Ba$_3$GeS$_5$ (Pnma, orthorhombic), on the r2SCAN+rVV10 structure; DD-RSH-CAM with spin-orbit coupling; calculated electronic band gap: 3.87 eV; vs experiment: band gap 3.0 eV (orthorhombic, single crystal)
rhombohedral BiI$_3$; PBE0; mean atomic volume: 49.8 Å^3/atom; vs experiment: volume 42.23 Å³/atom (diffraction)
covellite CuS (P6$_3$/mmc, hexagonal); vdW-DF2 (remark: the same as without the splitting, since it is a metal in vdW-DF2); highest Γ-point phonon frequency including LO-TO splitting: 376 cm-1
Na2Ti3O7 (P21/m); HSE06+D3; lattice constant a: 8.423 Å; lattice parameter b: 3.755 Å; length of lattice vector c: 9.020 Å; unit-cell angle β: 101.78 °
K$_3$GdF$_6$ (P2$_1$/c, monoclinic); optB86b-vdW; lattice constant a: 6.331 Å; lattice parameter b: 6.619 Å; length of lattice vector c: 10.890 Å; unit-cell angle β: 124.20 °; vs experiment: a = 6.376, b = 6.592 Å (single crystal, single-crystal X-ray diffraction, on the paper's own axes)
trippkeite (CuAs$_2$O$_4$); AM05; lattice constant a: 9.006 Å; length of lattice vector c: 5.584 Å; vs experiment: a = 8.59, c = 5.57 Å (trippkeite, single crystal, X-ray diffraction)
GdFeO3-type BaZrS$_3$; HSEsol; ΔE$_f$: -2.08 eV/atom
perovskite EuMnO$_3$; RPBE; mean atomic volume: 11.8 Å^3/atom; vs experiment: volume 11.67 Å³/atom (diffraction)
SrCd$_2$Sb$_2$ (P$\bar{3}$m1, trigonal), on the r2SCAN+rVV10 structure; G0W0 and the Wannier-Mott model, for the lowest exciton, which may be dark or indirect (remark: with the binding by the Wannier–Mott model); calculated E$_g$ (optical): 0.67 eV
YAB (YAl$_3$(BO$_3$)$_4$); vdW-DF-cx; ΔE$_f$: -2.95 eV/atom
LiYbW$_2$O$_8$ (P2/c, monoclinic); HSE06, corrected for spin-orbit coupling; ΔE$_f$: -2.49 eV/atom
CaB3O3(OH)5·4H2O (P21/c); r2SCAN+D4; c$_{33}$: 55.0 GPa; c$_{44}$: 21.7 GPa; c$_{66}$: 14.2 GPa
CdI2-type TiCl$_2$; HSEsol; lattice constant a: 3.608 Å; length of lattice vector c: 6.331 Å; vs experiment: a = 3.561, c = 5.875 Å
Bi$_2$O$_2$Se (I4/mmm, tetragonal); vdW-DF3-opt2; ΔE$_f$: -1.09 eV/atom; vs experiment: formation enthalpy -437.7 kJ/mol (298 K, temperature dependence of measured decomposition pressure)
α-P4S3 (Pnma); r2SCAN+D3; lattice constant a: 10.430 Å; lattice parameter b: 9.558 Å; length of lattice vector c: 13.691 Å; vs experiment: a = 10.456, b = 9.548, c = 13.625 Å (diffraction, on the paper's own axes)
gamma-Si$_3$N$_4$, on the r2SCAN structure; G₀W₀@r2SCAN; calculated minimum vertical gap between the valence and conduction bands: 5.44 eV; vs experiment: band gap 4.8 eV (cubic spinel, powder, soft X-ray absorption and emission spectroscopy)
wolframite-type FeWO$_4$; DFT (PBEsol); mean atomic volume: 10.7 Å^3/atom; vs experiment: volume 11.25 Å³/atom (diffraction)
Ruddlesden-Popper Sr2TiO4 (I4/mmm); DFT (PBEsol) (remark: without LO-TO splitting); highest-frequency Γ mode without LO–TO splitting: 558 cm-1; vs experiment: highest zone-centre phonon 578 cm⁻¹ (powder, Raman)
alpha-Zr (P6$_3$/mmc, hexagonal); vdW-DF-cx; mean atomic volume: 22.6 Å^3/atom; vs experiment: volume 23.28 Å³/atom (diffraction)
AuIn2 (Fm-3m); r2SCAN+D4; c$_{33}$: 97.9 GPa; c$_{44}$: 25.7 GPa; c$_{66}$: 25.7 GPa
scheelite-type BaWO4 (I41/a); HSEsol; highest Γ-point phonon frequency including LO-TO splitting: 969 cm-1
beta-alumina (NaAl$_{11}$O$_{17}$); PBE+D3; rigidity modulus μ of the isotropic aggregate: 68.4 GPa; effective isotropic Young modulus Y: 179 GPa; ν (polycrystalline): 0.307; c$_{11}$: 322 GPa; c$_{12}$: 126 GPa; c$_{13}$: 65.5 GPa; vs experiment: Young's modulus 210 GPa (β-Al2O3), Poisson's ratio 0.25 (β-Al2O3), C11 338 GPa (beta alumina, single crystal, inelastic neutron scattering), C12 136 GPa (beta alumina, single crystal, optical interferometry)
antifluorite Li$_2$O; PBE0; bulk elastic modulus: 88 GPa; vs experiment: bulk modulus 82 GPa (300 K, from elastic constants by inelastic neutron scattering)
hP12-WB$_2$; DFT (PBE); lattice constant a: 3.017 Å; length of lattice vector c: 14.060 Å; vs experiment: a = 2.983, c = 13.879 Å (X-ray diffraction)